DFT results

Formula; Symmetry; System; Functional; Remark; Volume [Å³/atom]; experiment
indium monotelluride; P63/mmc; -; PBE+D3(BJ); -; 35; InTe (Fm-3m): volume 29.22 Å³/atom (diffraction)
nickeline (nickel arsenide); -; pressurized to 10 GPa; PET-OMat-S (machine-learned potential); -; 13; NiAs (P63/mmc) at ambient pressure: volume 14.07 Å³/atom (diffraction)
Nb2Ti2CN3; Cmmm; -1.5% uniaxial strain along [001]; TPSS; -; 10; -
HfZrN2; P4/mmm; -; GGA-PBE; -; 12; -
corundum-type Ti2O3; R-3c; -; GGA-PBEsol; -; 10; volume 10.53 Å³/atom (diffraction)
MoWO6; P4mm; -; GGA-PBE; -; 14; -
B2NP; P3m1; -; r²SCAN; -; 9; -
Mn2PdZn; P4/mmm; (001)-plane biaxial strain: +2.4%; GGA-PBE; not the ground state; 15; -
GeSiBi2Cl2; Pmm2; -; r2SCAN+D3(BJ); -; 31; -
SrCaTi2O6; Cmcm; (010)-plane biaxial strain: -1.5%; PET-MAD-S 1.6 (machine-learned potential); -; 11; -
NiMnSSe; R3m; -; PET-OMat-S (machine-learned potential); -; 16; -
LaGe3; Pm-3m; -; MACE-MPA-0 (machine-learned potential); -; 22; -
Al3PAsSb; P3m1; -2% [11-20] uniaxial strain; PET-OMAD-S+D3(BJ) (machine-learned potential); -; 23; -
GaB2P3; Cmc21; -; GGA-PBE; -; 14; -
TaSiC2; R3m; -2.4% [1-100] uniaxial strain; GGA-PBE; -; 12; -
rhombohedral antimony; -; (0001)-plane biaxial strain: +2%; rSCAN; -; 32; unstrained Sb (R-3m): volume 30.14 Å³/atom (diffraction)